Calculations on CsLuF4 (cesium lutetium fluoride) (space group No. 166) with PET-MAD-S 1.6 (machine-learned potential) yield an E_f of -3.92 eV/atom.

With SevenNet-l3i5 (machine-learned potential), we obtain for InScO3 (indium scandium oxide) (space group No. 155) a bulk modulus of 163 GPa.

With DFT (r2SCAN), we obtain for the La-Pt compound LaPt5 (space group No. 191) (uniaxial strain ε = +0.8% along [1-100]) an atomic volume of 18.8 Å³/atom. Experiment gives unstrained LaPt5 (P6/mmm) a volume of 18.42 Å³/atom (diffraction).

With GLLB-SC, we obtain for Ge2SSe (space group No. 11) (uniaxial strain ε = -0.75% along [010]) an effective mass of electrons of 0.27 m₀.

Calculations on C7Sn (space group No. 8) with DFT-PBE (remark: doubtful: it includes the strain energy of another functional's geometry) yield an E_f of 0.66 eV/atom.

With DFT-PBEsol, we obtain for La2WO6 (lanthanum tungsten oxide) (space group No. 121) (under biaxial strain of -2% in the (001) plane) a lattice parameter a of 4.171 Å, a unit cell dimension c of 16.55 Å, a theoretical density of 6.432 g/cm3, a mean NN distance of 2.055 Å, a shortest W–neighbor distance in the first coordination shell of 1.787 Å and a longest W–neighbour distance in the first coordination sphere of 1.787 Å.

With DFT-PBE, we obtain for LiAgCl2 (lithium silver chloride) (space group No. 31) a total (electronic + ionic) dielectric constant of 6.1.

With DFT-PBEsol, we obtain for Ti2SiGeO8 (space group Imm2) (-1% biaxial strain in the (001) plane) an atomic volume of 9.3 Å³/atom.

With PET-OMAD-S (machine-learned potential), we obtain for HfMoSi4 (hafnium molybdenum silicide) (space group No. 67) an E_f of -0.50 eV/atom.

Calculations on the Al-Cu compound AlCu (space group No. 166) (uniaxial strain ε = -1.2% along [0001]) with rSCAN yield an electronic density of states near the Fermi level (within about 0.2 eV) of 0.297 states/eV per atom and a mean Fermi speed of 9.910 10⁵ m/s.

With PBE+U, we obtain for Rb2LiFeF6 (rubidium lithium iron fluoride) (space group No. 166) an E_f of -2.98 eV/atom.

With r2SCAN0, we obtain for YLuScAlO6 (space group No. 146) (with the lattice vectors of LuInScAlO6) a calculated smallest direct gap of 7.589 eV.